Calculated properties

optB86b-vdW predicts that Al₁₂PtNi (No. 2) has a density of states within about 0.4 eV of the Fermi energy of 0.360 states/eV per atom.
HSE06 predicts that Y₃Mg₂ (No. 123) (at a pressure of 6 GPa) has a computed energy gap of 0.00 eV.
r2SCAN gives ZrAl₂SrO₆ (No. 155) a lattice parameter a of 5.262 Å, a c lattice constant of 12.78 Å, a ρ of 5.343 g cm⁻³ and an avg. NN distance rNN of 1.958 Å.
PET-OMat-S (machine-learned potential) predicts that SnPb₂SSe₂ (No. 44) has a formation enthalpy of -0.51 eV atom⁻¹.
PET-MAD-S 1.6 (machine-learned potential) gives Nb₄Ta₂Mo (No. 12) (at a pressure of 9 GPa) an atomic volume of 16.7 Å3/atom.
HSE06+D3 gives La₂SiBr₂ (No. 166) a computed minimum direct energy gap of 0.838 eV and a hole effective mass (harmonic mean over directions) of 0.788 m₀.
PBEsol+SOC predicts that FePt2Ga (I4/mmm) (+2% uniaxial strain along [001]) has a density of states within about 0.2 eV of the Fermi energy of 0.812 states/eV per atom, a max. atomic spin moment ms of 2.890 μB and a largest absolute orbital contribution to an atom's magnetic moment of 0.036 μB.
PBEsol gives Sc4As3 (R-3m) (at 4 GPa) an atomic volume of 19.6 Å3/atom.
TASK predicts that Bi₂SbAsS₆Se₂ (No. 1) has a computed energy gap of 2.08 eV.
PBEsol predicts that Zn₂TlCsP₂ (No. 164) (remark: doubtful) has an average high-frequency dielectric constant of 12.51 and a n_avg (long-wavelength limit, mean over directions) of 3.537.
GFN1-xTB (tight binding) gives InAlGa₆As₇Sb (No. 8) (-1.5% [001] uniaxial strain, lateral dimensions fixed) a strain energy per atom of 1.724 meV per atom and a uniaxial stress (tension positive) of -1.516 GPa.
HSE06 gives ZnInGaSe3Te (P1) (+2.4% uniaxial strain along [100]) a lattice parameter a of 6.030 Å, a lattice constant b of 5.853 Å, a c lattice constant of 6.879 Å, a ρ of 5.174 g cm⁻³, an avg. NN distance rNN of 2.490 Å and a minimum distance from Se to its nearest neighbors of 2.425 Å.
PET-OMat-S (machine-learned potential) predicts that Cs2RuCl5Br (I4mm) (+1.5% uniaxial strain along [100]) has a strain energy per atom of 0.301 meV per atom and a uniaxial stress (tension positive) of 0.183 GPa.
mBJ predicts that NbCsN₂ (No. 227) has an energy at which optical absorption first reaches 10 per micrometre of 2.396 eV, a power reflection coefficient at 589 nm of 26.07 %, a refractive index at a wavelength of 589 nm of 3.084, an optical constant k at λ = 589 nm of 0.095, a refractive index at a wavelength of 193 nm of 1.906 and an optical constant k at λ = 193 nm of 1.086.
PBEsol gives Co₆WTa (No. 25) (under biaxial strain of -2% in the (001) plane) a lattice parameter a of 3.974 Å, a lattice constant b of 4.980 Å, a c lattice constant of 4.520 Å, a ρ of 13.34 g cm⁻³, an avg. NN distance rNN of 2.439 Å and a minimum distance from W to its nearest neighbors of 2.492 Å.
r2SCAN+rVV10 predicts that Sn₂TiS₆ (No. 162) has an atomic volume of 22.1 Å3/atom.
r2SCAN predicts that Fe₂SrS₆ (No. 162) has a computed energy gap of 0.00 eV.
r2SCAN predicts that HfNb2Si2C5 (P3m1) has an atomic volume of 13.0 Å3/atom.
r2SCAN predicts that SiC (P3m1) (+0.75% shear strain between [11-20] and [0001]) (remark: doubtful) has a me* of 0.35 m₀. When unstrained SiC (α, P63mc) is measured, the electron mass is 0.6 m_e (averaged effective mass).
HSE06 predicts that Ga4PAsSb2 (Amm2) (at 1 GPa) has a computed minimum direct energy gap of 0.772 eV.
r2SCAN gives ReW₃O₁₂ (No. 107) an atomic volume of 13.8 Å3/atom.
HSE06 predicts that Bi4S3Te3 (R3m) has a computed energy gap of 0.72 eV. In the lab, Bi2Te1.5S1.5 (alloy, R-3m) shows a band gap of 0.2 eV (ARPES at 10-80 K).
r2SCAN+D3(BJ) gives SnZrSSe₃ (No. 8) (+1.6% (100) biaxial strain, out-of-plane dimension fixed) a density of states within about 0.2 eV of the Fermi energy of 0.143 states/eV per atom, a strain energy per atom of 5.148 meV per atom and a ⟨σ∥⟩ (tension positive) of 1.948 GPa.
HSE06 gives Rh3PtCu4 (P2/m) a computed energy gap of 0.00 eV.